Simulation summary

ZnGeN2 (R3m) by DFT (PBE) => ΔHf 0.0 eV/atom
thallium bismuth disulfide (TlBiS2) (R-3m, #166) by DFT (r2SCAN) => harmonic average of the effective mass of holes over crystal directions 0.242 m0, melting temperature Tm 1021 K [measured: melting point = 740 °C]
PtPdSe4 (P21/c, #14), [010] axis strained uniaxially by +3% by rev-vdW-DF2 => calculated bandgap energy 0.2 eV
NaLiNb2O6 (R3) by DFT (PBEsol) => static εr 40
CeO2 (I41/amd) by DFT (PBEsol) => energy relative to the fluorite phase 198.8 meV atom⁻¹
Sc2AlGaO6 (R3) by DFT-LDA (remark: doubtful: it includes the strain energy of another functional's geometry) => ΔHf -3.3 eV/atom
LiO4I, sheet by PBE0@PBE => calculated bandgap energy 5.6 eV
VNiGeSi (Pm, #6) by SevenNet-0 (machine-learned potential) => K0 160 GPa
Ta3SbO10 (P4mm, #99), at 6 GPa by DFT (r2SCAN) => calculated minimum direct band gap 2.313 eV
SnGeSi2O8 (P2/m, #10) by DFT (r2SCAN) (remark: doubtful: it includes the strain energy of another functional's geometry) => ΔHf -2.3 eV/atom
WTeO6 (P4/mmm, #123) by MACE-MPA-0 (machine-learned potential) => VRH shear modulus G 111.0 GPa, aggregate Young's modulus Y (VRH) 272.7 GPa, elastic stiffness coefficient c11 474.3 GPa, elastic stiffness coefficient c12 7.31 GPa, elastic stiffness coefficient c13 13.26 GPa, elastic stiffness coefficient c33 486.8 GPa
rutile-type silicon(IV) oxide by hybrid DFT (HSE06) => calculated bandgap energy 7.1 eV [measured: optical gap = 8.75 eV (single crystal, 290 K, optical absorption threshold)]
CdCuF4 (P4/mmm, #123) by DFT-LDA (remark: not the ground state) => calculated bandgap energy 0.0 eV
MgSiNSb (P3m1, #156), [0001] axis strained uniaxially by -1% by revPBE => min. optical phonon freq. at Γ (imag. as negative) 122.2 cm^-1
LaNi5Sn (P63/mmc, #194) by DFT (PBE) => atomic volume 15 Å³/atom
HfTi4N5 (R-3m, #166) by DFT (PBEsol) => D(E) averaged from about 0.2 eV below to about 0.2 eV above EF 0.417 states/eV per atom